{"compound": "NaCl-type LaAs", "method": "DFT-PBE", "polycrystalline shear modulus in the Voigt-Reuss-Hill approximation [GPa]": 40.02, "Hill-averaged Young's modulus [GPa]": 99.76, "stiffness matrix element C11 [GPa]": 150.5, "stiffness matrix element C12 [GPa]": 23.06, "stiffness matrix element C44 [GPa]": 29.04}
{"compound": "rock-salt CsBr", "method": "DFT-PBEsol", "mean clamped-ion dielectric constant": 2.657, "directionally averaged long-wavelength refractive index": 1.630, "birefringence n_∥ − n_⊥ relative to the optic axis": 0.000, "observed": "CsBr (Pm-3m): electronic permittivity = 2.78, refractive index = 1.66 (typical value)"}
{"compound": "TiZr2HfO8", "space_group": "C222, #21", "system": "ε_[100] = -3%, uniaxial", "method": "DFT-r2SCAN", "mean atomic volume [Å3/atom]": 13.4}
{"compound": "AlCu2Ni", "space_group": "F-43m, #216", "method": "SevenNet-0 (machine-learned potential)", "lowest ω_opt(Γ) (< 0 if imaginary) [cm⁻¹]": 144.9}
{"compound": "CuSe", "space_group": "F-43m, #216", "method": "r2SCAN+D3(BJ)", "formation energy per atom [eV atom⁻¹]": -0.16, "observed": "CuSe (α, P63/mmc): formation enthalpy = -39.5 kJ/mol (298.15 K, direct synthesis calorimetry)"}
{"compound": "Co2VTiSi2", "space_group": "P21/m, #11", "method": "DFT (LDA)", "lattice parameter a [Å]": 5.923, "lattice constant b [Å]": 3.583, "length of lattice vector c [Å]": 6.725, "density [g/cc]": 6.351, "⟨d_NN⟩ [Å]": 2.322, "β (conventional cell) [degrees]": 90.76}
{"compound": "B2 PdCu", "space_group": "Pm-3m, #221", "system": "biaxial ε_∥ = -2%, (001) plane", "method": "revPBE", "mean atomic volume [Å3/atom]": 13.9, "observed": "unstrained PdCu (Pm-3m): volume = 13.34 Å³/atom (diffraction)"}
{"compound": "GaLiCs2I6", "space_group": "P4/mmm, #123", "method": "SevenNet-l3i5 (machine-learned potential)", "stiffness matrix element C44 [GPa]": 4.90}
{"compound": "NbW3", "space_group": "Fm-3m", "method": "DFT-PBEsol", "stiffness matrix element C44 [GPa]": 117.0, "VRH Poisson's ratio": 0.304, "polycrystalline longitudinal elastic wave velocity v_l [km s⁻¹]": 5.274, "polycrystalline shear wave velocity [km s⁻¹]": 2.796, "elastic Debye temperature θ_D [K]": 368.8}
{"compound": "ordered Mg0.5Cd0.5", "space_group": "P3m1, #156", "system": "biaxial ε_∥ = +4.5%, (0001) plane", "method": "DFT-PBE", "⟨σ_∥⟩ (tension positive) [GPa]": 2.151}
{"compound": "Ge2Si3C5", "space_group": "P3m1", "system": "-3% biaxial strain in the (0001) plane", "method": "SCAN", "calculated band gap E_g [eV]": 1.86}
{"compound": "ordered MoSe1.5Te0.5", "space_group": "P3m1, #156", "method": "PBE+D3(BJ)", "electron effective mass [m_e]": 0.52}
{"compound": "HfSi3O8", "space_group": "P2, #3", "method": "DFT-PBE", "lattice parameter a [Å]": 4.401, "lattice constant b [Å]": 5.147, "length of lattice vector c [Å]": 4.742, "density [g/cc]": 6.056, "⟨d_NN⟩ [Å]": 1.793, "β (conventional cell) [degrees]": 94.20}
{"compound": "Ti3WC4", "space_group": "R-3m, #166", "system": "biaxial ε_∥ = +1%, (0001) plane", "method": "GFN1-xTB (tight binding)", "mean atomic volume [Å3/atom]": 9.7}
{"compound": "HfZrO4", "space_group": "Pc", "system": "+0.8% biaxial strain in the (001) plane", "method": "HSE06@PBE", "calculated min. direct gap [eV]": 6.153}
{"compound": "ZrSSe", "system": "sheet", "method": "DFT-PBE", "remark": "doubtful", "VBM depth below vacuum [eV]": 5.83}
{"compound": "Nb2LiNaO6", "space_group": "R3, #146", "system": "biaxial ε_∥ = +2%, (0001) plane", "method": "CHGNet 0.3.0 (machine-learned potential)", "E_strain [meV/atom]": 3.395, "⟨σ_∥⟩ (tension positive) [GPa]": 2.193}
{"compound": "NaCuClBr", "space_group": "R3m", "method": "MACE-MPA-0 (machine-learned potential)", "formation energy per atom [eV atom⁻¹]": -1.01}
{"compound": "TaWTi6C8", "space_group": "P2/m", "system": "-2.25% uniaxial strain along [010]", "method": "DFT-PBEsol", "mean density of states in a window of roughly ±0.4 eV centred on E_F [states/eV per atom]": 0.261, "E_strain [meV/atom]": 8.305, "σ_uniaxial (tensile > 0) [GPa]": -11.91}
{"compound": "SnTiPb2O6", "space_group": "Pmm2, #25", "system": "biaxial ε_∥ = +2.4%, (001) plane", "method": "DFT-PBEsol", "E_strain [meV/atom]": 11.02, "⟨σ_∥⟩ (tension positive) [GPa]": 5.660}
{"compound": "CuAu2Ge3", "space_group": "P-3m1, #164", "system": "biaxial ε_∥ = +1.5%, (0001) plane", "method": "PW91", "mean density of states in a window of roughly ±0.4 eV centred on E_F [states/eV per atom]": 0.369}
{"compound": "La2SSe2", "space_group": "P-6m2, #187", "method": "PBE+D4", "lowest ω_opt(Γ) (< 0 if imaginary) [cm⁻¹]": -76.11}
{"compound": "Al8Co2TaTi", "space_group": "Imm2, #44", "method": "DFT-PBEsol", "mean atomic volume [Å3/atom]": 14.3}
{"compound": "MnTbSi2", "space_group": "Pnma, #62", "method": "DFT-PBE", "mean atomic volume [Å3/atom]": 16.8}
{"compound": "Zn5HgS4Se2", "space_group": "Cm, #8", "method": "DFT-r2SCAN", "formation energy per atom [eV atom⁻¹]": -0.81}
{"compound": "AlGa2ScN4", "space_group": "P3m1, #156", "method": "PET-OMAD-S (machine-learned potential)", "formation energy per atom [eV atom⁻¹]": -1.07}
{"compound": "zinc-blende AlP", "system": "shear strain of +3.38% between the [110] and [001] directions", "method": "PET-OMAD-S (machine-learned potential)", "E_strain [meV/atom]": 4.158, "τ [GPa]": 1.900}
{"compound": "LaScIn2O6", "space_group": "R32", "method": "DFT-PBEsol", "density [g/cc]": 6.391, "⟨d_NN⟩ [Å]": 2.089, "lattice parameter a [Å]": 5.717, "length of lattice vector c [Å]": 14.03, "average Sc-site bond length (3 nearest neighbors) [Å]": 2.011}
{"compound": "rock-salt CdTe", "method": "revTPSS", "mean density of states in a window of roughly ±0.2 eV centred on E_F [states/eV per atom]": 0.391, "average v_F [10⁵ m/s]": 5.323}
{"compound": "TiTaCSi", "space_group": "P4/mmm", "method": "MACE-MPA-0 (machine-learned potential)", "stiffness matrix element C44 [GPa]": 65.70, "VRH Poisson's ratio": 0.261, "polycrystalline longitudinal elastic wave velocity v_l [km s⁻¹]": 6.108, "polycrystalline shear wave velocity [km s⁻¹]": 3.473, "elastic Debye temperature θ_D [K]": 481.3}
{"compound": "B2 AlIr", "space_group": "Pm-3m", "method": "DFT-PBE", "mean atomic volume [Å3/atom]": 13.7}
{"compound": "MnHgTe2", "space_group": "P-3m1, #164", "method": "DFT-PBEsol", "formation energy per atom [eV atom⁻¹]": -0.10}